Computed values

Compound & Space group & Case & Method & Volume [Å³/atom] & experiment \\
\hline
Pb2CdSnS4 & R3m, no. 160 & - & r²SCAN & 24.5 & - \\
MgZn3Si2O8 & Cm, no. 8 & - & PBEsol & 8.9 & - \\
BaMg2AgSi & I4mm, no. 107 & - & SOGGA & 24.2 & - \\
NbIrZn & P-6m2, no. 187 & - & HSE06 & 15.1 & - \\
Fr2NaGaCl5F & I4mm & - & PET-MAD-S 1.6 (machine-learned potential) & 26.6 & - \\
Ca4PbTe5 & I4/mmm, no. 139 & at 1 GPa & PBEsol & 31.0 & - \\
BAlIn2N3P & Amm2 & - & AM05 & 13.4 & - \\
TlScF6 & R-3, no. 148 & at 10 GPa & HISS & 12.5 & - \\
Mg2Zn3STe4 & R3m & +1.5% biaxial strain in the (11-20) plane & r²SCAN & 28.9 & - \\
LuFeO3 & R-3c & - & PET-OMat-S (machine-learned potential) & 11.3 & LuFeO3 (Pnma): volume = 10.94 Å³/atom (diffraction) \\
HfSnSe4 & P2/m, no. 10 & - & vdW-DF2 & 29.3 & - \\
ZnInF5 & C2/c, no. 15 & - & HSE06 & 13.7 & - \\
CdZn3SeTe3 & R3m & - & PBEsol & 27.9 & - \\
La2AuAl7 & P-4m2, no. 115 & - & PBEsol & 20.5 & - \\
TaTiPd4Zn2 & Cmmm, no. 65 & - & optPBE-vdW & 15.3 & - \\
A15 Nb3Si & - & +0.5% uniaxial strain along [110] & r²SCAN & 16.6 & unstrained Nb3Si (Pm-3m): volume = 18.79 Å³/atom (diffraction) \\